{"formula": "SiSn", "sg": "P-6m2", "xc": "r²SCAN", "mass density [g cm⁻³]": 4.496, "mean NN distance [angstrom]": 2.485, "length of lattice vector a [angstrom]": 4.232, "c lattice constant [angstrom]": 6.992, "⟨d_NN⟩ (Sn site, 4-fold coordination) [angstrom]": 2.660}
{"formula": "NiRhAl", "sg": "P3m1", "xc": "PBEsol", "single-crystal elastic constant C13 [GPa]": 113.7, "single-crystal elastic constant C33 [GPa]": 414.3, "single-crystal elastic constant C44 [GPa]": 73.11, "direction-averaged ω_p [eV]": 5.307, "unscreened plasma energy in the basal plane [eV]": 6.003, "ħω_p,c [eV]": 3.524}
{"formula": "chalcopyrite AgAlTe2", "xc": "PBEsol", "direction-averaged hole mass m_h (harmonic mean) [m0]": 0.227, "isotropic shear modulus μ (Hill approximation) [GPa]": 17.58, "VRH-averaged elastic modulus E [GPa]": 47.21, "single-crystal elastic constant C11 [GPa]": 66.19, "single-crystal elastic constant C12 [GPa]": 42.24, "single-crystal elastic constant C13 [GPa]": 42.94}
{"formula": "HgZnSe2", "sg": "P3m1", "xc": "PBEsol", "mass density [g cm⁻³]": 6.881, "mean NN distance [angstrom]": 2.503, "length of lattice vector a [angstrom]": 4.145, "c lattice constant [angstrom]": 6.876, "⟨d_NN⟩ (Se site, 4-fold coordination) [angstrom]": 2.556}
{"formula": "Mg3Sb2", "sg": "P-3m1", "case": "+1.5% (0001) biaxial strain", "xc": "LAK", "V/N [Å3/atom]": 27.5, "measured": "unstrained Mg3Sb2 (P-3m1): volume 26.18 Å³/atom (diffraction)"}
{"formula": "IrAgCu2", "sg": "P3m1", "xc": "PBEsol", "V/N [Å3/atom]": 13.5}
{"formula": "hexagonal close-packed Re", "xc": "r²SCAN", "V/N [Å3/atom]": 14.7, "measured": "volume 14.71 Å³/atom (diffraction)"}
{"formula": "YP", "sg": "Fm-3m", "xc": "BLYP", "V/N [Å3/atom]": 23.8, "measured": "volume 22.57 Å³/atom (diffraction)"}
{"formula": "rock-salt TiC", "sg": "Fm-3m", "xc": "WC", "D(E) averaged from about 0.2 eV below to about 0.2 eV above E_F [states/eV per atom]": 0.149, "direction-averaged ω_p [eV]": 3.587, "product of resistivity and electron mean free path, averaged over directions [10⁻¹⁶ Ω m²]": 23.61}
{"formula": "wurtzite ZnTe", "sg": "P63mc", "xc": "PBEsol", "remark": "doubtful", "Tr(κ_L)/3 at 300 K [W m⁻¹ K⁻¹]": 16.31, "κ_L (⊥ c, 300 K) [W m⁻¹ K⁻¹]": 16.22, "c-axis phonon thermal conductivity κ_ph at T = 300 K [W m⁻¹ K⁻¹]": 16.50, "average lattice thermal conductivity of the isotopically pure crystal at 300 K [W m⁻¹ K⁻¹]": 16.93, "measured": "ZnTe (F-43m): thermal conductivity 18 W/(m K) (300 K, lattice part), thermal conductivity 18 W/(m K) (300 K)"}
{"formula": "cubic Mg2Si", "case": "-1% (110) biaxial strain", "xc": "r²SCAN", "V/N [Å3/atom]": 20.8, "measured": "unstrained Mg2Si (Fm-3m): volume 21.22 Å³/atom (diffraction)"}
{"formula": "Al3P2As", "sg": "I-4m2", "case": "lattice parameters set to Ga3P2As values", "xc": "PBEsol", "remark": "doubtful", "average electron effective mass [m0]": 0.32}
{"formula": "RuIrAlCu", "sg": "P3m1", "xc": "PBE", "D(E) averaged from about 0.2 eV below to about 0.2 eV above E_F [states/eV per atom]": 0.650, "mean magnitude of the group velocity on the Fermi surface [10⁵ m/s]": 3.759}
{"formula": "Pb4TeS3", "sg": "Pm-3m", "xc": "PBE", "remark": "doubtful: the cell and its end members may not have kept one structure", "alloy formation enthalpy from the Fm-3m parent compounds PbTe and PbS [meV atom⁻¹]": 70.14}
{"formula": "LiBGeO4", "sg": "I-4", "xc": "r²SCAN+D3(BJ)", "average electron effective mass [m0]": 0.59}
{"formula": "delafossite YCuO2", "sg": "R-3m", "xc": "PBEsol", "softest optical mode frequency at q = 0 (negative if unstable) [1/cm]": 123.6, "Tr(κ_L)/3 at 300 K [W m⁻¹ K⁻¹]": 15.46, "κ_L (⊥ c, 300 K) [W m⁻¹ K⁻¹]": 14.18, "c-axis phonon thermal conductivity κ_ph at T = 300 K [W m⁻¹ K⁻¹]": 18.03, "average lattice thermal conductivity of the isotopically pure crystal at 300 K [W m⁻¹ K⁻¹]": 15.66}
{"formula": "InAlN2", "sg": "P3m1", "case": "-1.6% biaxial strain in the (0001) plane", "xc": "PBE", "strain-induced change in total energy [meV atom⁻¹]": 7.189, "mean in-plane stress (negative in compression) [GPa]": -5.192}
{"formula": "ZnSiN2", "sg": "R-3m", "case": "+1.6% (0001) biaxial strain", "xc": "PBEsol", "remark": "doubtful", "average electron effective mass [m0]": 0.43}
{"formula": "ScAlN2", "sg": "R3m", "case": "lattice parameters set to GaAlN2 values", "xc": "PBEsol", "remark": "doubtful", "direction-averaged hole mass m_h (harmonic mean) [m0]": 3.287}
{"formula": "W4Nb", "sg": "R-3m", "xc": "PET-OMAD-S (machine-learned potential)", "remark": "without LO-TO splitting", "highest-frequency Γ mode without LO–TO splitting [1/cm]": 230}
{"formula": "wurtzite ZnS", "sg": "P63mc", "case": "-3% uniaxial strain along [0001]", "xc": "vdW-DF", "average electron effective mass [m0]": 0.17, "measured": "unstrained ZnS (P63mc): electron mass 0.28 m_e (experimental value quoted from Madelung's 1992 compilation)"}
{"formula": "MoCoCu2", "sg": "P4mm", "xc": "PBEsol", "mass density [g cm⁻³]": 9.724, "mean NN distance [angstrom]": 2.485, "length of lattice vector a [angstrom]": 2.647, "c lattice constant [angstrom]": 6.872, "⟨d_NN⟩ (Mo site, 14-fold coordination) [angstrom]": 2.736}
{"formula": "tetragonal AgInS2", "xc": "PBEsol", "remark": "without LO-TO splitting", "highest-frequency Γ mode without LO–TO splitting [1/cm]": 312}
{"formula": "GaAl3N4", "sg": "I-42m", "xc": "HSE06@PBE", "calculated minimum direct band gap [eV]": 4.671, "measured": "Al0.75Ga0.25N (alloy, wurtzite, P63mc): band gap 5.25 eV (film, 300 K, deep-UV photoluminescence)"}
{"formula": "rock-salt YS", "sg": "Fm-3m", "case": "at 1.5 GPa", "xc": "PBEsol", "remark": "without LO-TO splitting", "highest-frequency Γ mode without LO–TO splitting [1/cm]": 308}
{"formula": "half-Heusler LuPdSb", "sg": "F-43m", "xc": "PBEsol", "bulk modulus B [GPa]": 104}
{"formula": "zinc-blende GaP", "case": "-2.25% (001) biaxial strain", "xc": "PET-OMAD-S (machine-learned potential)", "V/N [Å3/atom]": 19.6, "measured": "unstrained GaP (F-43m): volume 20.24 Å³/atom (diffraction)"}
{"formula": "L12 Ag3Mg", "sg": "Pm-3m", "xc": "PBEsol", "resistivity ρ at 300 K [μΩ cm]": 3.0}
{"formula": "cubic Mg2Sn", "xc": "PET-OMat-S (machine-learned potential)", "remark": "without LO-TO splitting", "highest-frequency Γ mode without LO–TO splitting [1/cm]": 205, "measured": "highest zone-centre phonon 221 cm⁻¹ (antifluorite, ceramic, 300 K, Raman spectroscopy)"}
{"formula": "IrO2", "sg": "P42/mnm", "xc": "PBEsol", "resistivity ρ at 300 K [μΩ cm]": 8.0, "measured": "resistivity 30 μΩ cm (295 K)"}
{"formula": "TiTaN2", "sg": "P-6m2", "case": "lattice parameters set to HfTaN2 values", "xc": "PBEsol", "D(E) averaged from about 0.2 eV below to about 0.2 eV above E_F [states/eV per atom]": 0.486, "mean magnitude of the group velocity on the Fermi surface [10⁵ m/s]": 3.520, "direction-averaged ω_p [eV]": 4.039, "unscreened plasma energy in the basal plane [eV]": 3.218, "ħω_p,c [eV]": 5.312, "product of resistivity and electron mean free path, averaged over directions [10⁻¹⁶ Ω m²]": 12.15}
{"formula": "GaBP2", "sg": "P3m1", "xc": "MACE-MPA-0+D3(BJ) (machine-learned potential)", "single-crystal elastic constant C44 [GPa]": 48.36, "polycrystalline Poisson's ratio ν (Hill average)": 0.305, "Vickers hardness H_V from an empirical formula [GPa]": 7.281, "longitudinal wave velocity of the polycrystalline aggregate [km/s]": 6.632, "S-wave velocity of the polycrystalline material [km/s]": 3.515, "Debye temperature from elastic constants [K]": 472.6}